Computed values

- IBr<sub>3</sub> (space group P-1), at 2 GPa: HSE06+D3 frequency of the lowest Γ-point optical mode (negative values denote imaginary frequencies) 44.81 1/cm
- CsF3 (space group R-3m): GGA-PBEsol static k value 7.4
- MoMgSrBaO<sub>6</sub> (space group F-43m): r²SCAN static k value 27.8
- potassium sodium cadmium telluride (KNaCdTe<sub>2</sub>) (space group I-4m2): vdW-DF3-opt1 bulk modulus K 21 GPa
- HfAu<sub>5</sub> intermetallic (space group P-62m): HISS bulk modulus K 159 GPa
- TaTiMo2 (space group Cmmm): r2SCAN+D3(BJ)-ATM density of electronic states g(E) within roughly 0.2 eV on either side of the Fermi level 1.058 states/eV per atom, ⟨v<sub>F</sub>⟩ 4.144 10⁵ m/s
- Ag<sub>2</sub>CuAl intermetallic (space group Pmmm): AM05 atomic volume 14.9 Å^3/atom
- hafnium titanium sulfide (Hf<sub>2</sub>TiS<sub>6</sub>) (space group P-3m1): rVV10 calculated E<sub>g</sub> 0.37 eV
- La<sub>4</sub>Ga<sub>2</sub>Al intermetallic (space group R-3m): SevenNet-0 (machine-learned potential) (remark: without LO-TO splitting) highest phonon wavenumber at q = 0 (without LO–TO splitting) 178 1/cm
- ZnOsNa<sub>2</sub>C<sub>6</sub>N<sub>6</sub> (space group Fm-3m): GGA-PBEsol threshold energy for strong absorption (10 per micrometer) 4.525 eV, power reflection coefficient at 589 nm 9.374 %, optical constant n at 589 nm 1.883, imaginary refractive index (589 nm) 0.000, optical constant n at 193 nm 1.567, imaginary refractive index (193 nm) 0.454
- Ga<sub>5</sub>PAs<sub>4</sub> (space group I-4m2), (001)-plane biaxial strain: +1.6%, cell clamped out of plane: r²SCAN (remark: without LO-TO splitting) highest phonon wavenumber at q = 0 (without LO–TO splitting) 344 1/cm
- MgZn5GeO8 (space group Immm): r²SCAN average ε<sub>∞</sub> 3.988, zero-frequency electronic refractive index (directional average) 1.997
- L21 Co<sub>2</sub>FeGe, [110] axis strained uniaxially by +1.2%: SevenNet-0 (machine-learned potential) ΔE vs. the undeformed cell -1.995 meV/atom, uniaxial normal stress (compression negative) -0.520 GPa
- Cs3TaSeTe3 (space group R3m): N12 hole eff. mass (directional harmonic avg.) 1.198 m₀
- 4H-ZnS (space group P6<sub>3</sub>mc), [0001] axis strained uniaxially by -1%: PET-MAD-S 1.6+D3(BJ) (machine-learned potential) atomic volume 19.2 Å^3/atom [measured: unstrained ZnS (4-layer polytype, P63mc): volume = 19.81 Å³/atom (diffraction)]
- CdAsP (space group I2<sub>1</sub>2<sub>1</sub>2<sub>1</sub>): PET-MAD-S 1.6 (machine-learned potential) mixing energy relative to CdAs<sub>2</sub> and CdP<sub>2</sub> in the I4122 structure 19.98 meV/atom